Simulation summary

PET-OMAD-S (machine-learned potential) gives WRh5 (space group P-62m) (remark: without LO-TO splitting) a highest Γ-point phonon frequency of 237 cm^-1.
PET-OMat-S (machine-learned potential) predicts that Fe3Si (space group Fm-3m) (-2.4% uniaxial strain along [001]) (remark: without LO-TO splitting) has a highest Γ-point phonon frequency of 343 cm^-1.
MACE-MPA-0 (machine-learned potential) gives BaAgGa3 (space group I4mm) (under biaxial strain of +1.6% in the (001) plane) (remark: without LO-TO splitting) a highest Γ-point phonon frequency of 141 cm^-1.
DFT-r2SCAN gives IrTaO4 (space group I4_1md) (remark: without LO-TO splitting) a highest Γ-point phonon frequency of 842 cm^-1.
rVV10 predicts that CuSe (space group Pmmn) (remark: without LO-TO splitting) has a highest Γ-point phonon frequency of 228 cm^-1. When CuSe (hexagonal CuSe, P63/mmc) is measured, the highest zone-centre phonon is 262 cm⁻¹ (powder, micro-Raman spectroscopy).
DFT-r2SCAN gives ScRu2GeP (space group I4mm) (on the lattice of LaRu2GeP) (remark: without LO-TO splitting) a highest Γ-point phonon frequency of 334 cm^-1.
DFT-r2SCAN predicts that Na2CaHfTe4 (space group P2/m) (under biaxial strain of -0.8% in the (001) plane) (remark: without LO-TO splitting) has a highest Γ-point phonon frequency of 212 cm^-1.
DFT-PBEsol gives Hf2GaC (space group R3m) (remark: without LO-TO splitting) a highest Γ-point phonon frequency of 616 cm^-1.
PET-OMAD-S (machine-learned potential) gives MoPt2-type VPt2 (space group Immm) (-2.25% biaxial strain in the (010) plane) (remark: without LO-TO splitting) a highest Γ-point phonon frequency of 241 cm^-1.
DFT-r2SCAN gives ScHfSbO6 (space group P312) (remark: without LO-TO splitting) a highest Γ-point phonon frequency of 682 cm^-1.
optPBE-vdW predicts that In6NP4As (space group P3m1) (at 2 GPa) (remark: without LO-TO splitting) has a highest Γ-point phonon frequency of 473 cm^-1.
PET-OMat-S (machine-learned potential) predicts that FeGa2Te4 (space group P-42m) (ε_[001] = -1.2%, uniaxial) (remark: not the ground state; without LO-TO splitting) has a highest Γ-point phonon frequency of 210 cm^-1.
DFT-r2SCAN gives Ti4GaIn (space group P-6m2) (remark: without LO-TO splitting) a highest Γ-point phonon frequency of 297 cm^-1.
DFT-r2SCAN gives cubic TiAl3 (under biaxial strain of -0.5% in the (001) plane) (remark: without LO-TO splitting) a highest Γ-point phonon frequency of 366 cm^-1.
DFT-PBEsol gives PdIn2 (space group P4/nmm) (remark: without LO-TO splitting) a highest Γ-point phonon frequency of 171 cm^-1.
DFT-PBEsol gives ordered Ge0.8Sn0.2S0.6Se0.4 (space group Imm2) (remark: without LO-TO splitting) a highest Γ-point phonon frequency of 251 cm^-1.